formula & symmetry & system & theory & result & measured \\
\hline
huntite-type GdAl3B4O12 & - & - & DFT (PBE) & atomic volume 9 Å³ per atom & volume 9.06 Å³/atom (diffraction) \\
BiGdCa & P63/mmc, hexagonal & - & DFT (PBE) & ΔHf -0.6 eV per atom & - \\
NdAlTeO6 & P312 & - & r2SCAN+rVV10 & shear modulus 77 GPa; modulus of elasticity 198 GPa & - \\
BaPt2Cd3 & P6/mmm & no spin & r2SCAN meta-GGA & ΔHf -0.5 eV per atom & - \\
V2CuNa2F14 & P21, monoclinic & - & r2SCAN+U+rVV10 & maximum atomic magnetic moment μ_max 0.73 μ_B; μ0M 0.00 T; magnetic energy difference ΔE = E_other − EFM (lowest-energy other order) -71 meV per magnetic atom & - \\
Ag4NaF5 & I4/m, tetragonal & - & r2SCAN meta-GGA & net magnetic moment μ 0.0 Bohr magnetons per atom & - \\
TlAuTe & Pmma & - & HSE06 hybrid DFT & computed energy band gap 0.0 eV & - \\
HoCrWO6 & Pna21 & - & r2SCAN+U & mass density 8.08 g/cm^3; signed distance to the hull of all other phases (positive above) -20 meV/atom & - \\
ScCu3S3 & C2/m, monoclinic & - & r2SCAN meta-GGA & net magnetic moment μ 0.0 Bohr magnetons per atom & - \\
CrCa2SbO6 & P21/c, monoclinic & - & DFT (PBE) & ΔHf -2.2 eV per atom & - \\
SiNH7 & Cm, monoclinic & - & r2SCAN+rVV10 & mass density 0.80 g/cm^3; signed distance to the hull of all other phases (positive above) 129 meV/atom; cohesive energy 3.02 eV per atom & - \\
UIr3Si2 & P6/mmm & - & DFT (PBE) & atomic volume 16 Å³ per atom & - \\